Calculated properties

According to PBEsol+D3(BJ), a sheet of GeAsSe (space group Pnna) (1 layer) has an ionization potential of 5.68 eV. According to GGA-PBEsol, a film with its surfaces parallel to the (112̄0) planes of CSeY₂ (approximately 7 Å thick, indexed in the ordered unit cell, with S on the outermost Se sites) has an ionization potential of 3.22 eV. At the GGA-PBEsol level, a (010) film of LaYO3 (about 8 Å thick (on the ordered crystal's own axes)) shows an ionization potential of 4.29 eV. At the GGA-PBE level, a 2D sheet of monoclinic PtSe₄Sn (space group No. 13) (2L) shows an ionization potential of 5.73 eV. At the DFT-LDA level, the (10-10) surface of wurtzite ZnO (space group P63mc) (11.2 Å film) shows an ionization potential of 6.15 eV. Measurements on it find an ionisation energy of 7.82 eV ((10-10) face). According to RPBE, the tetragonal Al₃As₂P(100) surface (space group No. 119) (9.9 Å slab) has an ionization potential of 5.17 eV. At the GGA-PBEsol level, the monoclinic AlGaInP₃(010) surface (space group No. 8) (7.9 Å slab) shows an ionization potential of 5.48 eV. At the SCAN level, the (010) surface of MgGeAs2 (space group Pna21) (4.2 Å film) shows an ionization potential of 5.61 eV. At the HSE06@PBE level, a 2D sheet of hexagonal SeTeW (space group No. 186) (1-layer slab) (remark: doubtful) shows an ionization potential of 4.76 eV. According to GGA-PBEsol, the trigonal AsBrCu₂(112̄0) surface (space group No. 156) (5.3 Å slab) has an ionization potential of 4.81 eV. At the HSE06@PBE level, the monoclinic ordered Ga₀.₆Al₀.₄As(010) surface (space group No. 8) (4.0 Å slab) shows an ionization potential of 5.78 eV. At the GGA-PBE level, the (11-20) surface of hexagonal-diamond Ge (space group P63/mmc) (4.0 Å film, hydrogen-capped) shows an ionization potential of 5.34 eV.